MnPt3 (P63/mmc) was studied in GGA-PBEsol, where its E_f equals -0.24 eV per atom.
Within HSE, AuZnGa2 (Cmcm) is found to have a bulk elastic modulus of 84 GPa.
Within OFR2, NaPdAu3C6N6 (P312) (at 16 GPa) is found to have a theoretical band-gap energy of 0.00 eV.
Lu2AlSi2 (Immm) was studied in HSEsol+SOC, where its density of states within about 0.2 eV of the Fermi energy equals 0.367 states/eV per atom.
CrCoF6 (R-3) was studied in GGA-PBEsol, where its E_f equals -2.22 eV per atom.
MgMoN2 (R-3m) (in the unit cell of MgTiN2) was studied in r²SCAN, where its elastic stiffness coefficient c13 equals 163.4 GPa, its elastic stiffness coefficient c33 equals 463.7 GPa, its elastic stiffness coefficient c44 equals 153.5 GPa, its ν_VRH equals 0.240, its aggregate compressional wave velocity VP equals 8.600 km/s and its S-wave velocity of the polycrystalline material equals 5.029 km/s.
C18H10Cl2O2S2 (P-1) was studied in MACE-MPA-0+D3(BJ) (machine-learned potential), where its cell volume per atom equals 11.8 A^3/atom. Experimentally, it has a volume of 11.20 Å³/atom (130 K, diffraction).
Within DD-r²SCANH, PbCuF4 (C2/m) is found to have a maximum local spin moment of 0.839 μ_B.